Calculated properties

With PBE, we obtain for Zn2InGaO5 in P63/mmc (+3% biaxial strain in the (0001) plane) a lattice parameter a of 3.451 Å, a c of 22.10 Å, a density ρ of 5.759 g/cm^3, an average distance from each atom to its closest neighbor of 2.006 Å, a shortest bond length from Zn to its first coordination sphere of 1.984 Å and a longest Zn bond length in the first coordination shell of 2.064 Å. Experimentally, unstrained Zn2InGaO5 (P63/mmc) has a = 3.291, c = 22.485 Å (single crystal, single-crystal XRD).
With PBE+D3(BJ), we obtain for trigonal MoSTe in P-3m1 a lattice parameter a of 3.319 Å, a c of 12.94 Å, a density ρ of 6.880 g/cm^3, an average distance from each atom to its closest neighbor of 2.515 Å, a shortest bond length from Mo to its first coordination sphere of 2.420 Å and a longest Mo bond length in the first coordination shell of 2.707 Å.
Calculations on tetragonal ordered Sn0.5Ge0.5C7 in P-4m2 (external pressure of 4 GPa) with PBE yield a lattice parameter a of 5.552 Å, a c of 3.930 Å, a density ρ of 4.928 g/cm^3, an average distance from each atom to its closest neighbor of 1.665 Å, a shortest bond length from Sn to its first coordination sphere of 1.940 Å and a longest Sn bond length in the first coordination shell of 1.940 Å.
With PBE, we obtain for monoclinic ScInCd2Al2O8 in Pm (external pressure of 6 GPa) a lattice parameter a of 5.709 Å, a unit cell dimension b of 3.286 Å, a c of 9.136 Å, a density ρ of 5.625 g/cm^3, an average distance from each atom to its closest neighbor of 1.978 Å and a shortest bond length from Al to its first coordination sphere of 1.833 Å.
With PBE+D3(BJ), we obtain for rhombohedral Bi2Sb2Se3Te3 in R3m (uniaxially strained by +2% along [1-100]) a lattice parameter a of 4.265 Å, a c of 57.78 Å, a density ρ of 7.101 g/cm^3, an average distance from each atom to its closest neighbor of 2.985 Å, a shortest bond length from Sb to its first coordination sphere of 2.983 Å and a longest Sb bond length in the first coordination shell of 3.035 Å.
Calculations on SrCdSbF in P4/nmm with PBEsol yield a lattice parameter a of 4.421 Å, a c of 9.365 Å, a density ρ of 6.182 g/cm^3 and an average distance from each atom to its closest neighbor of 2.710 Å.
Calculations on hexagonal CuIn2GeO6 in P-6m2 (under biaxial strain of +3% in the (11-20) plane) with LDA yield a lattice parameter a of 3.442 Å, a c of 11.73 Å, a density ρ of 6.601 g/cm^3, an average distance from each atom to its closest neighbor of 1.943 Å, a shortest bond length from In to its first coordination sphere of 2.097 Å and a longest In bond length in the first coordination shell of 2.466 Å.
With PBE, we obtain for CaLaTi2O6 in Fm-3m a lattice parameter a of 7.840 Å, a density ρ of 5.110 g/cm^3 and an average distance from each atom to its closest neighbor of 2.122 Å.
With PBE+D3(BJ), we obtain for monoclinic ordered MoSe0.75Te1.25 in Pm (under biaxial strain of +1% in the (001) plane) a lattice parameter a of 6.283 Å, a unit cell dimension b of 3.408 Å, a c of 12.98 Å, a density ρ of 7.566 g/cm^3, an average distance from each atom to its closest neighbor of 2.626 Å and a shortest bond length from Te to its first coordination sphere of 2.692 Å.
Calculations on La8NiAl3 in P63mc with PBE yield a lattice parameter a of 10.83 Å and a c of 6.974 Å.
Calculations on monoclinic PdAg3Cu2Sn2 in Pm with PBEsol yield a lattice parameter a of 4.905 Å, a unit cell dimension b of 4.546 Å, a c of 5.863 Å, a density ρ of 10.09 g/cm^3, an average distance from each atom to its closest neighbor of 2.749 Å and a ∠(a, c) of the conventional cell of 90.89 °.
Calculations on orthorhombic GeF2 (germanium(II) fluoride) in P2_12_12_1 with PBEsol (remark: doubtful) yield a lattice parameter a of 4.927 Å, a unit cell dimension b of 4.955 Å and a c of 7.968 Å. When GeF2 (P212121) is measured, a = 4.682, b = 5.158, c = 8.312 Å (diffraction, on the paper's own axes).
With PBEsol, we obtain for orthorhombic Hf2NiCu in Amm2 (under biaxial strain of +1% in the (001) plane) a lattice parameter a of 4.107 Å, a unit cell dimension b of 3.258 Å, a c of 9.717 Å, a density ρ of 12.24 g/cm^3, an average distance from each atom to its closest neighbor of 2.626 Å and a shortest bond length from Cu to its first coordination sphere of 2.558 Å.
Calculations on trigonal PbVCSn in P3m1 (external pressure of 12 GPa) with PBE yield a lattice parameter a of 3.220 Å, a c of 16.19 Å, a density ρ of 8.880 g/cm^3, an average distance from each atom to its closest neighbor of 2.279 Å and a first-shell ⟨d⟩ at the Pb site of 2.892 Å.
Calculations on trigonal ordered AlSe0.75S0.25 in P3m1 (under biaxial strain of +0.8% in the (0001) plane) with r2SCAN+D3(BJ) yield a lattice parameter a of 3.722 Å, a c of 16.23 Å, a density ρ of 3.215 g/cm^3, an average distance from each atom to its closest neighbor of 2.416 Å, a shortest bond length from Al to its first coordination sphere of 2.354 Å and a longest Al bond length in the first coordination shell of 2.572 Å.
With r²SCAN, we obtain for Sc2GeSiO7 in Cm a lattice parameter a of 6.536 Å, a unit cell dimension b of 8.623 Å, a c of 4.816 Å, a density ρ of 3.794 g/cm^3, an average distance from each atom to its closest neighbor of 1.749 Å and a ∠(a, c) of the conventional cell of 102.6 °.